Computed values

## orthorhombic RuTiO₄ (Cmmm), (100) surface plane, 6.5 Å film
DFT-PBEsol results
net spin moment: 0.3 μB per atom

## monoclinic ordered Ga₀.₄Al₀.₆P (Cm), (010) surface plane, 7.7 Å film
DFT-PBEsol results
CBM depth below vacuum: 4.4 eV

## rhombohedral Li₄NCl (R3̄m), (112̄0) surface plane, 7.2 Å film
HSE06@PBE results
E_vac − E_VBM: 4.3 eV

## nickeline (nickel monoarsenide) (P6₃/mmc), (101̄0) surface plane, 6.2 Å film
DFT-PBEsol results
near-Fermi-level density of states (DOS, window half-width ≈ 0.2 eV): 0.818 states/eV per atom

## rhombohedral ordered TlCl₀.₅Br₀.₅ (R3̄m)
PET-MAD-S 1.6 (machine-learned potential) results
remark: without LO-TO splitting
highest optical phonon frequency at Γ: 121 1/cm

## Ti2Co3Al3 (R3m)
EAM (force field) results
stiffness matrix element C44: 32.16 GPa
Poisson's ratio (Voigt–Reuss–Hill average): 0.317
polycrystalline P-wave velocity: 5.277 km s⁻¹
polycrystalline shear wave velocity: 2.732 km s⁻¹
Debye temperature from elastic constants: 369.9 K

## orthorhombic VNbTaN₃ (Amm2), C substitutional on N (C_N) (next to 2 Ta and 4 V), 16.7% C
BLYP results
remark: doubtful
near-Fermi-level density of states (DOS, window half-width ≈ 0.4 eV): 0.333 states/eV per atom

## monoclinic ScY₃Si₆N₈O₆ (Cm)
DFT-PBEsol results
electron band mass: 0.98 m_e

## Co3NiGeSi3 (Amm2)
AM05 results
net spin moment: 0.1 μB per atom

## GdGaO3 (C2/m), (001) surface, 17.3 Å film
DFT-PBEsol results
highest spin moment of any atom: 6.792 Bohr magnetons

## TiNbAlC (P-6m2), (11-20) surface, 7.6 Å film
DFT-PBEsol results
near-Fermi-level density of states (DOS, window half-width ≈ 0.2 eV): 0.590 states/eV per atom

## beta-GaAlO₃
WC results
remark: doubtful: it includes the strain energy of another functional's geometry
E_mix (ref. Al₂O₃ and Ga₂O₃, both C2/m): -20.03 meV atom⁻¹

## MgO (F-43m), (110) surface, 16.3 Å film
DFT-PBE results
specific surface energy: 1.3 J/m²
experiment: MgO (Fm-3m): surface energy = 1.2 J/m² (experimental)

## rhombohedral AgLi₄Cl₅ (R3̄m), Hg substitutional on Li (Hg_Li) (site 2 of 2), 1 in 12
mBJ results
net spin magnetic moment per cell: 1 Bohr magnetons
highest spin moment of any atom: 0.419 Bohr magnetons

## rock-salt AlAs (Fm-3m), Si substituting for As, 1 in 27
LAK results
remark: doubtful: it includes the strain energy of another functional's geometry
substitutional energy: 1.4 eV

## tetragonal gallium(III) phosphate (I4̄), (100) surface plane, 9.9 Å film
WC results
remark: doubtful: it includes the strain energy of another functional's geometry
specific surface energy: 0.9 J/m²

## cubic sodium tetrathiophosphate (I4̄3m), (001) surface plane, 17.3 Å film
HSE06@PBE results
calculated band-gap energy: 3.5 eV
experiment: bulk Na3PS4 (P-421c): band gap = 4.05 eV (powder, UV-vis diffuse reflectance)

## trigonal ZrSiC₂ (P3m1), B substitutional on C (B_C) (site 2 of 6), 1 in 24
DFT (LDA) results
remark: doubtful: it includes the strain energy of another functional's geometry
substitutional energy: 1.2 eV

## germanium(IV) selenide, Zr substitutional on Ge (Zr_Ge) in a sheet, 1 in 12
DFT (LDA) results
work function: 5.9 eV

## monoclinic CuNi₃Co₂ (Cm)
MACE-MPA-0 (machine-learned potential) results
E_form: 0.0 eV/atom

## monoclinic ordered Sn₀.₂₅Si₀.₇₅ (P2/m)
DFT-r2SCAN results
mean atomic volume: 23 Å^3/atom

## hexagonal WHfN₂ (P6̄m2), (112̄0) surface plane, 4.4 Å film
DFT-r2SCAN results
work function: 4.1 eV

## MgIn2HfO6 (P-3m1), (11-20) surface, 5.2 Å film
DFT-r2SCAN results
specific surface energy: 1.1 J/m²

## monoclinic CoGe (C2/m), (010) surface, 9.3 Å film
SevenNet-l3i5 (machine-learned potential) results
specific surface energy: 1.4 J/m²